Simulation summary

1. rhombohedral VCu3Se3Te (R3m): DFT-PBEsol (remark: doubtful) average electronic part of the relative permittivity 9.763, lattice thermal conductivity at room temperature, averaged over x, y and z 6.562 W m-1 K-1, lattice thermal conductivity κ_⊥ (normal to c) at room temperature 6.457 W m-1 K-1, lattice thermal conductivity κ_L along c at room temperature 6.771 W m-1 K-1, direction-averaged lattice contribution to the thermal conductivity at room temperature with every element isotopically pure 6.708 W m-1 K-1, static refractive index n(0) averaged over directions 3.124
2. orthorhombic ordered InTe0.5S0.5 (Pmn21), +1% uniaxial strain along [001]: r²SCAN+D4 average electronic part of the relative permittivity 10.02, static refractive index n(0) averaged over directions 3.165
3. SrCuTeF (P4/nmm), +1.2% uniaxial strain along [100]: DFT-r2SCAN average electronic part of the relative permittivity 6.044, static refractive index n(0) averaged over directions 2.458
4. Mg2CdHgZnSe5 (Cm), on the lattice of Mg2CdHgZnS5: DFT-r2SCAN average electronic part of the relative permittivity 5.920, static refractive index n(0) averaged over directions 2.433
5. orthorhombic GeO2 (Pbca), on the lattice of TiO2: DFT-PBEsol (remark: doubtful) average electronic part of the relative permittivity 4.898, static refractive index n(0) averaged over directions 2.213 [experiment: unstrained GeO2 (P42/mnm): electronic permittivity = 4.1 (in the basal plane); unstrained GeO2 (amorphous): refractive index = 1.62]
6. K2NaLiTe2 (P-4m2): AK13 average electronic part of the relative permittivity 3.318, static refractive index n(0) averaged over directions 1.822, extraordinary minus ordinary refractive index -0.038
7. orthorhombic Al2Na2PoTe3 (Fmm2): DFT-PBEsol (remark: doubtful) average electronic part of the relative permittivity 8.595, static refractive index n(0) averaged over directions 2.932
8. HfTiRuPtSb2 (Cc), +2.4% uniaxial strain along [010]: DFT-r2SCAN (remark: doubtful) average electronic part of the relative permittivity 16.94, static refractive index n(0) averaged over directions 4.116
9. Rb2ScInI2Br4 (P-1): DFT-r2SCAN average electronic part of the relative permittivity 3.768, static refractive index n(0) averaged over directions 1.941
10. cubic AuBa2P (Fm-3m): SOGGA11 (remark: doubtful) average electronic part of the relative permittivity 17.21, static refractive index n(0) averaged over directions 4.149
11. cubic TaKF6 (Fm-3m): DFT (LDA) average electronic part of the relative permittivity 1.738, static refractive index n(0) averaged over directions 1.319, extraordinary minus ordinary refractive index 0.000
12. BiTaO4 (Cmc21): DFT-r2SCAN average electronic part of the relative permittivity 5.495, static refractive index n(0) averaged over directions 2.344
13. K2Mg2PSb (P4mm): DFT-PBEsol (remark: doubtful) average electronic part of the relative permittivity 7.074, lattice thermal conductivity at room temperature, averaged over x, y and z 2.423 W m-1 K-1, lattice thermal conductivity κ_⊥ (normal to c) at room temperature 3.048 W m-1 K-1, lattice thermal conductivity κ_L along c at room temperature 1.171 W m-1 K-1, direction-averaged lattice contribution to the thermal conductivity at room temperature with every element isotopically pure 2.450 W m-1 K-1, static refractive index n(0) averaged over directions 2.660
14. Cs3Br2Cl (Cmcm): DFT-PBEsol average electronic part of the relative permittivity 2.626, static refractive index n(0) averaged over directions 1.620
15. tetragonal AlGaAg2Se4 (I-4): DFT-PBEsol (remark: doubtful) average electronic part of the relative permittivity 8.609, lattice thermal conductivity at room temperature, averaged over x, y and z 1.107 W m-1 K-1, lattice thermal conductivity κ_⊥ (normal to c) at room temperature 1.195 W m-1 K-1, lattice thermal conductivity κ_L along c at room temperature 0.932 W m-1 K-1, direction-averaged lattice contribution to the thermal conductivity at room temperature with every element isotopically pure 1.111 W m-1 K-1, static refractive index n(0) averaged over directions 2.934
16. CsKNa3H5 (Cm): DFT-PBEsol average electronic part of the relative permittivity 3.178, static refractive index n(0) averaged over directions 1.783
17. tetragonal Ag2Cs3Cl2Br3 (I4/mmm): r²SCAN+D4 average electronic part of the relative permittivity 2.911, static refractive index n(0) averaged over directions 1.706, extraordinary minus ordinary refractive index -0.032
18. tetragonal NbTl2FrS4 (I-42m): r²SCAN+D3(BJ)-ATM average electronic part of the relative permittivity 5.035, static refractive index n(0) averaged over directions 2.244, extraordinary minus ordinary refractive index -0.326
19. SbOCl2Br (C2/m): DFT-r2SCAN average electronic part of the relative permittivity 3.878, static refractive index n(0) averaged over directions 1.969
20. BeZnTe2 (Pmn21): DFT-r2SCAN average electronic part of the relative permittivity 7.368, static refractive index n(0) averaged over directions 2.715
21. rhombohedral Al3B2P5 (R3m): DFT-PBEsol (remark: doubtful) average electronic part of the relative permittivity 9.574, lattice thermal conductivity at room temperature, averaged over x, y and z 29.83 W m-1 K-1, lattice thermal conductivity κ_⊥ (normal to c) at room temperature 33.50 W m-1 K-1, direction-averaged lattice contribution to the thermal conductivity at room temperature with every element isotopically pure 30.04 W m-1 K-1, static refractive index n(0) averaged over directions 3.094
22. tetragonal SrS3 (P-421m): DFT-PBEsol average electronic part of the relative permittivity 7.124, static refractive index n(0) averaged over directions 2.669
23. triclinic Ga3AlY4O12 (P-1): DFT-PBEsol average electronic part of the relative permittivity 4.462, static refractive index n(0) averaged over directions 2.112
24. orthorhombic Tl2KBr3 (Immm): DFT-PBEsol average electronic part of the relative permittivity 4.261, static refractive index n(0) averaged over directions 2.064